Experiment gives PbCl2 (Pnma) a volume of 25.91 Å³/atom (diffraction). Calculations on lead chloride (PbCl<sub>2</sub>) (space group Fm-3m) with revPBE yield a volume of 30.4 Å³ per atom.
With GGA-PBE, we obtain for CoPdPtNi2 (space group Pm) (1 + 1 superlattice) a net moment of 0.74 μB per atom.
Calculations on As<sub>2</sub>Ba (space group P6/mmm) with GGA-PBE yield an energy of formation of -0.77 eV per atom.
With r²SCAN, we obtain for InNTi<sub>2</sub> MAX phase a volume of 14.4 Å³ per atom.
With HSE06@PBE, we obtain for a two-dimensional crystal of gallium(II) sulfide (GaS) (bilayer, parallel stacking, S over S) a theoretical band gap of 3.00 eV.
With HSE, we obtain for a sheet of Ga2TeSe (two layers, turned 180°, Te over Ga) a theoretical band gap of 1.72 eV.
With DFT-LDA, we obtain for NbReW (space group Cmmm) (1/1 SL) (remark: doubtful: it includes the strain energy of another functional's geometry) an energy of formation of -0.04 eV per atom.
Calculations on MgO<sub>2</sub>Zn (space group P3m1) (2/2 SL) with GGA-PBE yield a hole mass (harmonic mean over directions) of 0.846 m_e.